Calculated properties

| Crystal | Space group | Theory | Result | experiment |
|---|---|---|---|---|
| Ga₂Se₂Te | No. 109 | HSE06+D3 | calculated bandgap energy 2.4 eV | - |
| AgGaMgSe₃ | No. 8 | HSE06 with spin-orbit coupling where it matters, at 300 K | m*_DOS,h (HSE06) 1.95 mₑ | - |
| Han purple (BaCuSi₂O₆) | No. 139 | DFT (r2SCAN) | volume 14 Å³/atom | BaCuSi2O6 (I41/acd): volume = 13.86 Å³/atom (diffraction) |
| Si₄Y₃(001) slab | No. 71 | DFT (r2SCAN) | γ_surf 1.1 J/m2 | - |